Simulation summary

At the DFT (PBEsol) level, a nanosheet of TaMoSeTe3 (+2% in-plane uniaxial strain perpendicular to the shortest lattice vector) (remark: doubtful) shows a work function Φ of 4.88 eV.
According to GFN1-xTB (tight binding), 4H-SiC (P63mc) (+1% biaxial strain in the (11-20) plane) has an elastic strain energy of 3.164 meV/atom and an average of the two in-plane principal stresses (tension taken as positive) of 4.439 GPa.
According to HSEsol, osmium diselenide (OsSe2) (Pnnm) has a computed bandgap energy of 0.97 eV.
According to modified Tersoff (force field), diamond cubic Si (Fd-3m) has a volume of 20.1 Å3/atom. In experiments on it, the volume is 20.02 Å³/atom (298 K, diffraction).
At the DFT (PBE) level, Mg2ZnO3 (C2/m) (-1.5% biaxial strain in the (001) plane) shows a maximum first-shell O–neighbour separation r_max of 2.168 Å and a lattice strain Δd/d0 of the (001) planes of 0.878 %.
At the DFT (PBE) level, Mo2TiVO8 (Pmmm) shows a spin polarization P close to the Fermi level of 39.92 % and a maximum spin magnetic moment on a single atom of 1.185 μ_B.
At the PBE+D3(BJ) level, niobium(IV) oxide (NbO2) (R3m) (at 8 GPa) shows a volume of 11.1 Å3/atom. Experimentally, NbO2 (I41/a) at ambient pressure has a volume of 11.71 Å³/atom (diffraction).
At the DFT (PBE) level, InAlPSb (Pmm2) shows a volume of 28.1 Å3/atom.
At the PET-MAD-S 1.6 (machine-learned potential) level, CdZnW2O8 (P2) (-1.2% uniaxial strain along [100]) shows an elastic strain energy of 0.701 meV/atom and a tension-positive uniaxial stress of -1.560 GPa.
According to PET-MAD-S 1.6 (machine-learned potential), Zr5C2N3 (R-3m) ((0001)-plane biaxial strain: -2.25%) has an elastic strain energy of 17.95 meV/atom and an average of the two in-plane principal stresses (tension taken as positive) of -10.49 GPa.
According to DFT (PBEsol), copper dialuminide (CuAl2) (P-3m1) has a calculated density of 4.541 g/cc, a mean nearest-neighbor separation of 2.550 Å, an a-axis lattice constant of 2.833 Å, a lattice parameter c of 6.180 Å and an average distance from the Cu site to its 6 nearest neighbors of 2.550 Å. As measured, CuAl2 (C16, I4/mcm) has a density of 4.357 g/cm³.
According to GW (G0W0@PBE), ScNbO4 (P-4m2) has a computed bandgap energy of 3.03 eV. Experimentally, ScNbO4 (monoclinic wolframite-type, P2/c) has a band gap of 4.8 eV (powder, UV-vis diffuse reflectance).
At the DFT (PBEsol) level, ordered NbSe1.5Te0.5 (P3m1) (ordered P3m1 structure with 20% unlike-atom pairs) shows a N(E) within ~0.4 eV of EF of 0.731 states/eV per atom.
At the DFT (PBEsol) level, a nanosheet of HfMoTe4 shows a computed bandgap energy of 0.00 eV.
At the DFT (PBEsol) level, zinc-blende Si0.5Sn0.5 shows a volume of 27.0 Å3/atom.
According to PBE+D3(BJ), CoSnH3 (Cmcm) has an a-axis lattice constant of 3.237 Å, a cell parameter along the b axis of 13.18 Å, a lattice parameter c of 4.684 Å, a calculated density of 6.007 g/cc, a mean nearest-neighbor separation of 1.482 Å and a shortest bond length from H to its first coordination sphere of 0.921 Å.